{"compound": "CaZnOS", "space_group": "Cmc21", "experimental value": "CaZnOS (P63mc): optical gap 4.5 eV (the peak of the host exciton's band, not its onset, at 10 K, by luminescence excitation spectroscopy, on a powder)", "method": "HSE06", "calculated energy band gap [eV]": 4.04}
{"compound": "rhombohedral KYCl₂Br₂", "space_group": "R3m", "method": "PBEsol", "m_h* (harmonic average over directions) [m0]": 1.054}
{"compound": "Zr2W3TiC6", "space_group": "P4mm", "method": "r²SCAN", "cell length a [Å]": 3.166, "length of lattice vector c [Å]": 13.36, "crystal density [g/cc]": 10.59, "avg. NN distance r_NN [Å]": 2.180, "shortest Zr–X distance (X in the first shell) [Å]": 2.239, "maximum distance from Zr to its first-shell neighbors [Å]": 2.294}
{"compound": "cubic Sn₃PbTe₄", "space_group": "Pm3̄m", "system": "external pressure of 1.5 GPa", "method": "r²SCAN", "cell length a [Å]": 6.347, "crystal density [g/cc]": 6.974, "avg. NN distance r_NN [Å]": 3.173, "shortest Sn–X distance (X in the first shell) [Å]": 3.173, "maximum distance from Sn to its first-shell neighbors [Å]": 3.173, "relative change in volume ΔV/V_0 [%]": -3.135}
{"compound": "tetragonal RbMgAgTe₂", "space_group": "I4̄m2", "method": "PBEsol", "bulk modulus K [GPa]": 23}
{"compound": "C6H18Cr2N12", "space_group": "R-3", "method": "SOGGA11", "calculated energy band gap [eV]": 1.65}
{"compound": "InBi2Se4", "space_group": "R-3m", "method": "r²SCAN", "calculated energy band gap [eV]": 0.00}
{"compound": "orthorhombic CoB", "space_group": "Pnma", "system": "(100) biaxial strain, ε = +0.75%", "method": "PBEsol", "reflectivity R(λ = 589 nm) [%]": 61.54, "n at 589 nm": 2.813, "k (589 nm)": 3.836, "n at 193 nm": 2.106, "k (193 nm)": 1.985}